DFT results

formula, symmetry, system, theory, remark, result, experiment
MnNi10, C2/m, +1.2% uniaxial strain along [010], PBEsol, -, net spin moment 0.8 μ_B/atom, -
BaGe2, "P6/mmm, #191", same cell size and shape as BaSi2, r²SCAN, -, density of states within about 0.2 eV of the Fermi energy 0.577 states/eV per atom; average band velocity magnitude at E_F 6.073 10⁵ m/s, -
FeCoAs, P-62m, -, SevenNet-0 (machine-learned potential), -, formation energy -0.1 eV atom⁻¹, -
ordered Y2Se0.5Te2.5, "C2/m, #12", same cell size and shape as Y4STe5, PBEsol, -, B_0 39 GPa, -
WRuIr2O8, "Cmm2, #35", -, SCAN, -, theoretical electronic band gap 0.0 eV, -
C4H6S4, P21/c, -, r2SCAN+D3(BJ), -, Voigt–Reuss–Hill shear modulus 5.93 GPa; E_Hill 15.29 GPa; ν_H 0.290, -
Li2RaTiSe4, I-42m, -, PET-MAD-S 1.6 (machine-learned potential), -, Voigt–Reuss–Hill shear modulus 12.97 GPa; E_Hill 34.82 GPa; elastic stiffness c11 59.11 GPa; elastic stiffness c12 32.27 GPa; elastic stiffness c13 28.32 GPa; elastic stiffness c33 42.67 GPa, -
CoCu3, "P4/nmm, #129", -, PBEsol, -, formation energy 0.0 eV atom⁻¹, -
Ba2SnO4, "Fddd, #70", -, PBEsol, -, formation energy -2.3 eV atom⁻¹, -
VTiTaC3, "Imm2, #44", -, PET-OMat-S (machine-learned potential), -, formation energy -0.7 eV atom⁻¹, -
Cs2CoH4, "I4/mmm, #139", -, PBEsol, -, theoretical electronic band gap 0.3 eV, -
TaW2Al, "Fm-3m, #225", -, PBEsol, -, crystallographic density D_x 15.07 g/cm³; mean nearest-neighbor separation 2.741 angstrom; cell parameter a 6.331 angstrom; mean distance d_avg of the 8 nearest atoms from the Al site 2.741 angstrom, -
InAl4P4Sb, R3m, +2% biaxial strain in the (0001) plane, SCAN, -, hole effective mass m_h* harmonically averaged over directions 0.283 m₀, -
Ca2GeAs2, "Cmc2_1, #36", -, PBEsol+D3(BJ), doubtful: it includes the strain energy of another functional's geometry, formation energy -0.9 eV atom⁻¹, -
CrCu4, P-1, -, PBEsol, not the ground state, volume 12 Å³/atom, -
AgGaSe2, P-4m2, -, PET-OMat-S (machine-learned potential), -, volume 26 Å³/atom, AgGaSe2 (I-42d): volume = 24.26 Å³/atom (diffraction)
Y2IrPd3, R-3m, -, HSE06, -, formation energy -0.9 eV atom⁻¹, -
C18H12BrN3O3, "P-1, #2", -, rVV10, -, formation energy -0.2 eV atom⁻¹, -
FeGaO3, "P6_3/mmc, #194", magnetic configuration: parallel, r²SCAN, -, net spin moment 1.0 μ_B/atom, "FeGaO3 (orthorhombic Pc2_1n, Pna21): saturation moment per atom = 0.09 μB (ceramic, 5 K, vibrating sample magnetometry)"
C30H20, "P-1, #2", -, HISS, -, theoretical lowest direct band-gap energy E_dir 2.297 eV, -
NaHg2GaS4, "I-42m, #121", +0.75% (001) biaxial strain, LDA, -, hole effective mass m_h* harmonically averaged over directions 0.316 m₀, -
HI3, "P2_1/m, #11", at a pressure of 4.5 GPa, HSE06+D3, -, cell parameter a 5.426 angstrom; b-axis lattice constant 3.986 angstrom; unit-cell parameter c 10.84 angstrom; crystallographic density D_x 5.522 g/cm³; mean nearest-neighbor separation 2.142 angstrom; distance from iodine to the closest atom in its first coordination shell 1.628 angstrom, -
Ga2TeSe4, "C2/m, #12", -, HSE06+D3, -, CBM effective mass 0.37 m₀, -
LuNbN2, "P6_3/mmc, #194", -, PBEsol, -, theoretical electronic band gap 0.0 eV, -